Calculated properties

compound, symmetry, case, experimental value, functional, result
pyrite-type MgTe2, Pa-3, -, -, DFT (r2SCAN), E_form -0.71 eV/atom
rhombohedral BeCr2TiO6, #146, -, -, r²SCAN+U, theoretical VBM–CBM gap 2.84 eV
tetragonal SrCa2Mn2O7, #139, -, -, DFT (r2SCAN), maximum local magnetic moment 2.38 Bohr magnetons; magnetization 0.00 T; E(lowest non-FM order) − E(FM) -85 meV per magnetic atom
orthorhombic Li2SiTeO6, #34, -, -, DD-r²SCANH with spin-orbit coupling, offset of the lowest direct gap above the band gap computed with DD-r²SCANH 0.00 eV
tetragonal BaRe2Ir4P2, #123, -, -, DFT (r2SCAN), magnetization M 0.03 μB per atom
tetragonal MgAu8Sb, #83, -, -, r²SCAN+rVV10, mass per unit volume 16.02 g/cc; cohesive energy 3.63 eV/atom; D(E_F) 0.29 per eV per atom
tetragonal Sr2NbO4, #139, -, -, DFT (r2SCAN), V/N 14.6 Å³/atom
monoclinic Cs2SbCl6, #12, -, -, DFT (r2SCAN), magnetization M 0.00 μB per atom
Ca5Ir9Sn2B2, P-6m2, -, -, DFT (r2SCAN), E_form -0.60 eV/atom
rhombohedral Bi2AlCrO6, #146, -, -, r²SCAN+U, E_form -2.10 eV/atom
rhombohedral Li2Ni3MnO8, #166, -, -, DFT (r2SCAN), mass per unit volume 4.74 g/cc; cohesive energy 4.64 eV/atom; D(E_F) 0.302 per eV per atom
half-Heusler LiZnAs, F-43m, -, density = 4.58 g/cm³ (zincblende), DFT (PBE), mass per unit volume 4.61 g/cc; cohesive energy 2.42 eV/atom
monoclinic CoIBr, #9, -, -, r²SCAN+U+rVV10, magnetization M 0.00 μB per atom
orthorhombic TlInBr2, #59, -, -, DD-RSH-CAM with spin-orbit coupling, theoretical VBM–CBM gap 2.36 eV
rhombohedral Rb3Cr4O12, #146, -, -, r²SCAN+rVV10, E_form -2.06 eV/atom
tetragonal RbCoO2, #122, -, -, r²SCAN+U, theoretical VBM–CBM gap 1.33 eV
tetragonal SrCaCl2F2, #99, -, -, r²SCAN+rVV10, E_form -3.63 eV/atom
Co3OF5, P1, -, -, PBE+U, magnetization M 0.44 μB per atom
rhombohedral RbLuV2O7, #146, -, -, DFT (r2SCAN), magnetization M 0.00 μB per atom
Sr2Cu2CoO2S2, I4/mmm, -, volume = 15.68 Å³/atom (diffraction), DFT (r2SCAN), V/N 15.7 Å³/atom
β1-NiZn, -, -, -, DFT (r2SCAN), cohesive energy 3.31 eV/atom; D(E_F) 0.45 per eV per atom
RbNaBe2F6, C2/m, -, -, DFT (r2SCAN), V/N 14.3 Å³/atom
orthorhombic Rb2AgVS4, #70, -, -, hybrid DFT (HSE06), theoretical VBM–CBM gap 2.03 eV
tetragonal CsMnCl4, #123, -, -, r²SCAN+U, E_form -1.59 eV/atom
BaLa2MnS5, I4/mcm, -, "ordered moment = 4.21 μB (for Mn, 7 K, powder neutron diffraction)", DFT (PBE), maximum local magnetic moment 3.73 Bohr magnetons; magnetization 0.00 T; E(lowest non-FM order) − E(FM) -49 meV per magnetic atom
triclinic RbCrI3, #2, -, -, r²SCAN+rVV10, maximum local magnetic moment 3.69 Bohr magnetons; magnetization 0.00 T; E(lowest non-FM order) − E(FM) -3.3 meV per magnetic atom
Mn2AsF, P-6m2, -, -, DFT (r2SCAN), magnetization M 0.00 μB per atom
LuCu5S4, P2/c, -, -, hybrid DFT (HSE06), E_form -0.78 eV/atom
orthorhombic MgBeTe2, #33, -, -, hybrid DFT (HSE06), theoretical VBM–CBM gap 3.27 eV
tetragonal CrNi6Si, #123, -, -, DFT (r2SCAN), magnetization M 0.00 μB per atom
LiBiSe2, P-3m1, compare: structure, -, RPBE, RPBE equilibrium volume 25.78 Å³/atom; formation energy computed using the RPBE functional -0.651 eV/atom
Li7Rh, Pmna, -, -, DFT (r2SCAN), E_form -0.01 eV/atom